Simulation summary

At the r2SCAN+rVV10 level, GeS2 in P6222, No. 180 shows a formation energy from the elements of -0.08 eV atom⁻¹. Experiment gives GeS2 (P21/c) a formation enthalpy of -125 kJ/mol, or -0.431 eV per atom (at 298 K, by fluorine bomb calorimetry).
At the DFT-r2SCAN level, the (100) surface of FeAs3 in Im-3 shows a γ_surf of 0.87 J/m^2.
According to DFT-r2SCAN, Au7Sn2C in P42/mmc, No. 131 has a total magnetic moment per atom of 0.00 Bohr magnetons per atom.
According to DFT-r2SCAN, KNiO2 in C2/m, No. 12 has a shear modulus of 66 GPa and a Young's modulus of 166 GPa.
At the DFT-HSE06 level, monoclinic SrC2 shows a calculated direct gap Eg^dir of 3.83 eV.
According to r2SCAN+U, Cu9Mg8Fe3Sb4O27 in P321 has a cell volume per atom of 11.8 Å3/atom.
According to r2SCAN+rVV10, ZrO(C2O4) in R-3m, No. 166 has a cell volume per atom of 16.4 Å3/atom.
At the DFT-r2SCAN level, the (10-2) surface of RbPO3 in P21/c shows a γ_surf of 0.26 J/m^2.